Computed values

At the PBEsol level, Ga3AlPBi3 in Amm2, orthorhombic shows an E_form of 0.0 eV per atom.
At the r²SCAN level, BaAs in P-6m2, hexagonal shows a C33 of 54.89 GPa, a C44 of 16.13 GPa, a ν_H of 0.291, a polycrystalline P-wave velocity of 3.436 km/s, an isotropic aggregate V_S of 1.864 km/s and an elastic Debye temperature θ_D of 186.6 K.
At the RPA@r2SCAN level, Ti4Al3Ag in I4/mmm, tetragonal shows a mixing enthalpy with respect to P4/mmm TiAl and P4/mmm TiAg of -13.59 meV/atom.
According to PBEsol, IrIn2 in I4/mcm, tetragonal has a C33 of 191.7 GPa, a C44 of 47.55 GPa, a ν_H of 0.327, a polycrystalline P-wave velocity of 3.834 km/s, an isotropic aggregate V_S of 1.944 km/s and an elastic Debye temperature θ_D of 240.5 K.
At the AK13 level, In5ScN6 in P31m, trigonal shows a hole effective mass (harmonic mean over directions) of 0.588 m_0.
According to WC, Y2SSe2 in Immm, orthorhombic ((100) in-plane biaxial strain of -3%) has a strain energy of 21.91 meV/atom and an average in-plane stress (tensile positive) of -4.484 GPa.
According to HSE03, FeN in I4/mmm, tetragonal has a cell volume per atom of 9 Å³/atom. When FeN (F-43m) is measured, the volume is 9.99 Å³/atom (diffraction).
According to HISS, NbCo5 in Cmmm has a DOS near E_F (about ±0.4 eV) of 0.338 states/eV per atom, a spin polarization near E_F of -5.52 % and a max. atomic spin moment m_s of 2.116 μB.
At the MACE-MPA-0 (machine-learned potential) level, SrZn2O3 in Immm, orthorhombic shows a cell volume per atom of 13 Å³/atom.
According to PBEsol, Mg5SSe3Te in R3m, rhombohedral has a cell volume per atom of 27 Å³/atom.
At the HSE06 level, HfZrTi2Ta4Ge4 in Amm2, orthorhombic (at 4 gigapascals) shows a calculated energy gap of 0.0 eV.
At the PET-OMAD-S (machine-learned potential) level, PbSi6C7 in I-4m2, tetragonal shows a Hill-averaged shear modulus G_H of 151.2 GPa, a Young's modulus (Voigt–Reuss–Hill average) of 359.7 GPa, a C11 of 430.8 GPa, a C12 of 30.36 GPa, a C13 of 121.8 GPa and a C33 of 330.2 GPa.